Computed values

Q: What does DFT-r2SCAN give for an Os<sub>2</sub>ThSi<sub>2</sub>(001) slab [I4/mmm, tetragonal]?
A: The γ<sub>surf</sub> is 1.70 J m⁻².

Q: What does DFT-PBE give for the Σ5(210) symmetric tilt grain boundary of Cu with segregated B and Mo?
A: The ideal work of separation is 2.93 J m⁻², the solute segregation energy is -1.62 eV per solute, the segregation energy E<sub>seg</sub> of the most weakly bound solute atom is -1.93 eV and the grain boundary expansion is 0.919 angstrom.

Task: estimate the DFT-r2SCAN result for a tetragonal Ni<sub>2</sub>BaAs<sub>2</sub>(001) slab (nonmagnetic calculation).
Answer: work function φ 1.18 eV

Task: estimate the DFT-r2SCAN result for Ti<sub>2</sub>SrBaO<sub>6</sub> [Fm-3m, cubic].
Answer: density 5.60 g/cm³, E<sub>compound</sub> − E<sub>competing</sub> phases 12 meV/atom and cohesion energy 6.44 eV per atom

Task: estimate the DFT-r2SCAN result for NiScC<sub>2</sub> [P4/nmm, tetragonal].
Answer: density 5.22 g/cm³, E<sub>compound</sub> − E<sub>competing</sub> phases 19 meV/atom, cohesion energy 6.35 eV per atom and D(E<sub>F</sub>) 0.42 per eV per atom

In the lab, CdPd (P4/mmm) shows a volume of 16.64 Å³/atom (diffraction).
Q: What does DFT-PBE give for CdPd [P4/mmm, tetragonal]?
A: The volume is 17.5 A^3/atom.

Q: What does r2SCAN+rVV10 give for CoNbO4 [C2/m]?
A: The formation enthalpy is -2.23 eV per atom.

Q: What does DFT-r2SCAN give for GaMgCuCl<sub>6</sub> [Cc, monoclinic]?
A: The volume is 37.5 A^3/atom.